Computed values

crystal & space group & system & method & calculated band gap Eg [eV] & expt. \\
\hline
SrCu2O3 & Cmmm & - & MVS & 0.00 & - \\
monoclinic BiLaNa₂Se₄ & P2/m & - & hybrid DFT (HSE06) & 2.17 & - \\
NbWRuCu5 & Pmm2 & - & SG4 & 0.00 & - \\
Cd5S4Te & I-4 & - & DD-RSH-CAM & 2.08 & CdS0.8Te0.2 (alloy): optical gap = 2.0 eV (film, direct allowed transition, Tauc plot) \\
orthorhombic Ga₂InPdLa & Imm2 & - & WC & 0.00 & - \\
Sc2S2Te & Immm & - & hybrid DFT (HSE06) & 1.62 & - \\
monoclinic SnCa₂N₂ & C2/m & - & DFT (r2SCAN) & 0.00 & - \\
hexagonal PuKCO₅ & P6₃/mmc & - & HISS & 6.07 & - \\
Zr3S3Se2Te & P3m1 & on the lattice of Ti3S3Se2Te & optPBE-vdW & 0.00 & - \\
monoclinic Ni₂CoWMoSi₄ & C2 & C2 order with 0% unlike pairs & HSEsol+SOC & 0.00 & - \\
Al5PtCo2 & I4/mmm & - & DFT (r2SCAN) & 0.00 & - \\
hexagonal Cu₂BaGe & P6₃/mmc & - & hybrid DFT (HSE06) & 0.00 & - \\
Hf3ZrPd4Ge4 & Pm & +1% biaxial strain in the (001) plane, other dimensions held & hybrid DFT (HSE06) & 0.00 & - \\
tetragonal MnCrV₂ & P4/mmm & - & DFT-PBEsol & 0.00 & - \\
tetragonal Al₃B₂Sb₅ & I-4m2 & -1.5% biaxial strain in the (001) plane & DFT (r2SCAN) & 0.43 & - \\
monoclinic Ti₂Al₂O₇ & C2/c & at 6 GPa & TPSS & 3.51 & - \\
Ca3WO6 & P21/c & at 1.5 GPa & hybrid DFT (HSE06) & 4.74 & Ca3WO6 (P21/c) at ambient pressure: band gap = 3.6 eV (powder, diffuse reflectance) \\
B2 VRu & Pm-3m & at 16 GPa & MS-PBEl & 0.00 & VRu (CsCl type, Pm-3m) at ambient pressure: band gap = 0 eV (a metal, no gap) \\
orthorhombic AlHg₂CuTe₄ & Pmn2₁ & -3% uniaxial strain along [100], other dimensions held & evGW@r2SCAN & 0.65 & - \\
rhombohedral NbAu₃S₃Se & R3m & - & hybrid DFT (HSE06) & 1.32 & - \\
tetragonal CuPtCo₂ & P4mm & - & hybrid DFT (HSE06) & 0.00 & - \\
orthorhombic Ga₃PAs₂ & Immm & on the lattice of In3PAs2 & DFT-PBEsol & 0.00 & - \\
monoclinic ScBiSn₂Se₂S₃ & Cm & - & GLLB-SC & 1.21 & - \\
triclinic CH₂As₄ & P1 & - & HSE06+D3 & 1.70 & - \\
double perovskite NbYBa₂O₆ & - & +1% uniaxial strain along [111], other dimensions held & GLLB-SC & 5.71 & unstrained NbYBa2O6 (Fm-3m): band gap = 3.8 eV (powder, diffuse reflectance) \\
rhombohedral AlB₄N₂P₃ & R3m & - & GFN1-xTB (tight binding) & 0.00 & - \\
tetragonal HgPb₄S₃Se₂ & I4mm & - & revTPSS & 0.00 & - \\
C4H5BrN2O & P-1 & at 1 GPa & r2SCAN+rVV10 & 3.91 & - \\
PbTaO3 & Pm-3m & - & hybrid DFT (HSE06) & 0.00 & - \\
rhombohedral BiRbCl₆ & R-3m & - & evGW@r2SCAN & 3.90 & - \\
rhombohedral Co₆W₇ & R-3m & -2.4% biaxial strain in the (10-10) plane & DFT (r2SCAN) & 0.00 & - \\
monoclinic Mo₂ZrO₈ & C2/m & +1.6% uniaxial strain along [001], other dimensions held & RS-DDH & 4.87 & - \\